Calculations on Hf5Mn4Ru in P4/mmm with PBEsol (remark: doubtful) yield a density of states N(E) averaged over approximately EF ± 0.2 eV of 1.161 states/eV per atom and a spin polarization near EF of -15.18 %.

Calculations on the V-Ni-Pd compound V₂Ni₃Pd₃ in Fmmm, orthorhombic with optB88-vdW yield a density of states N(E) averaged over approximately EF ± 0.2 eV of 1.183 states/eV per atom, a spin polarization near EF of 92.94 % and a highest spin magnetic moment among all atomic sites of 1.175 Bohr magnetons.

Calculations on the Zr-Ni-In compound ZrNi₂In₅ in I4/mmm, tetragonal (+1% (001) biaxial strain) with LAK yield a density of states N(E) averaged over approximately EF ± 0.2 eV of 0.365 states/eV per atom.

Calculations on vanadium molybdenum bromide (VMoBr₆) in R-3, rhombohedral with LDA yield a density of states N(E) averaged over approximately EF ± 0.2 eV of 1.300 states/eV per atom, a spin polarization near EF of -11.44 % and a highest spin magnetic moment among all atomic sites of 2.243 Bohr magnetons.

Calculations on the V-Ni-Al compound VNi₂Al in P4/mmm, tetragonal (-1% (001) biaxial strain) with PBEsol yield a density of states N(E) averaged over approximately EF ± 0.2 eV of 0.920 states/eV per atom, a mean carrier speed at the Fermi energy of 3.174 10⁵ m/s, a total energy per atom referenced to zero strain of 0.901 meV/atom and an average in-plane stress (tensile positive) of -1.605 GPa.

With LDA, we obtain for AlHBrI in P-3m1, trigonal a density of states N(E) averaged over approximately EF ± 0.2 eV of 0.228 states/eV per atom.

With BEEF-vdW, we obtain for ReSSe in Cm, monoclinic a density of states N(E) averaged over approximately EF ± 0.2 eV of 0.265 states/eV per atom.

Calculations on the Fe-Co-Pd-Ni compound FeCoPdNi in P2/m, monoclinic (+1% (001) biaxial strain, out-of-plane dimension fixed) with LAK yield a density of states N(E) averaged over approximately EF ± 0.2 eV of 0.554 states/eV per atom, a mean carrier speed at the Fermi energy of 4.297 10⁵ m/s, a spin polarization near EF of -54.54 % and a highest spin magnetic moment among all atomic sites of 3.156 Bohr magnetons.

Calculations on AuAg2Bi4 in C2/m (on the lattice of AuAg2Sn4) with PBEsol+D3(BJ) yield a density of states N(E) averaged over approximately EF ± 0.2 eV of 0.386 states/eV per atom.

Calculations on body-centered cubic aluminum (at p = 10 GPa) with OFR2 yield a density of states N(E) averaged over approximately EF ± 0.2 eV of 0.381 states/eV per atom and a mean carrier speed at the Fermi energy of 15.74 10⁵ m/s.

Calculations on the Sc-Pt-Ag-Ga compound Sc₄PtAg₂Ga in R-3m, rhombohedral with TM yield a density of states N(E) averaged over approximately EF ± 0.2 eV of 0.769 states/eV per atom.

With LDA (VWN), we obtain for rocksalt plutonium arsenide a density of states N(E) averaged over approximately EF ± 0.2 eV of 3.868 states/eV per atom, a mean carrier speed at the Fermi energy of 0.695 10⁵ m/s, a spin polarization near EF of 97.55 % and a highest spin magnetic moment among all atomic sites of 4.729 Bohr magnetons. In the lab, it shows an ordered moment of 0.67 μB (for Pu).